DFT results

## BiSb$_{3}$Se$_{6}$ [P2$_{1}$/m, monoclinic]
r²SCAN+rVV10 results
bulk modulus: 28 GPa

## alpha-formamidinium tin iodide [Amm2, orthorhombic]
r²SCAN+rVV10 results
formation energy: -0.37 eV per atom

## Sr3Mg8Cr(PO4)8 [P-1], (102) surface
DFT-r2SCAN results
ionization energy: 3.83 eV

## Ti$_{2}$Ir$_{6}$B [Fm-3m, cubic]
DFT-r2SCAN results
formation energy: -0.76 eV per atom

## SrMg$_{2}$(PO$_{4}$)$_{2}$(10-11) surface [P-3, trigonal]
DFT-r2SCAN results
ionization energy: 6.68 eV

## Sm$_{3}$Hg$_{5}$Cd(10-10) surface [P6$_{3}$/mcm, hexagonal]
RPBE results
adsorption energy of H by RPBE: -0.40 eV

## scandium oxybromide [Pmmn, orthorhombic]
DFT-HSE06 results
calculated band gap: 4.80 eV

## Ru$_{4}$AlGe$_{3}$(110) surface [P4/mmm, tetragonal]
DFT-r2SCAN results
surface energy: 1.69 J/m²

## Mn3Si [Fm-3m]
DFT-r2SCAN results
largest atomic moment: 3.08 μB
magnetisation: 0.26 T
size of the spin polarisation at Fermi level: 100 %
lead of parallel spins over the best other order: -124 meV per magnetic atom
expt.: ordered moment 0.19 μB (DO3, for Mn, A,C site)

## Rb$_{8}$Na$_{16}$Sb$_{8}$TeSe$_{31}$ [Cm, monoclinic]
HSEsol results
calculated band gap: 2.42 eV

## Pd$_{6}$SnSb [P4/mmm, tetragonal]
DFT-PBEsol results
density: 11.59 g/cm³
energy above competing phases: 19 meV/atom
states at Fermi level: 0.40 per eV per atom

## Bi2Ga4O9 [Pbam]
DFT-HSE06 results
calculated band gap: 4.32 eV
expt.: band gap 2.75 eV (powder)